Simulation summary

Q: What does DFT-HSE06 give for chalcopyrite magnesium silicon arsenide (strained +3.6% in shear between [001] and [100])?
A: The computed smallest direct gap is 1.739 eV.
Measurements on unstrained MgSiAs2 (I-42d) find a band gap of 1.83 eV.

Task: estimate the DFT-HSE06 result for NaGaTe2 in I-42d.
Answer: highest zone-centre vibration of the computed cell 212.9 cm⁻¹

Task: estimate the r2SCAN+rVV10 result for BeCd4Se2Te3 in Cm.
Answer: hole mass (harmonic mean over directions) 0.281 m_e

Q: What does r2SCAN+D4 give for BeCu2Br4 in I-42m?
A: The mean electronic relative permittivity is 3.969, the long-wavelength refractive index (mean over directions) is 1.992 and the birefringence (extraordinary less ordinary index) is -0.010.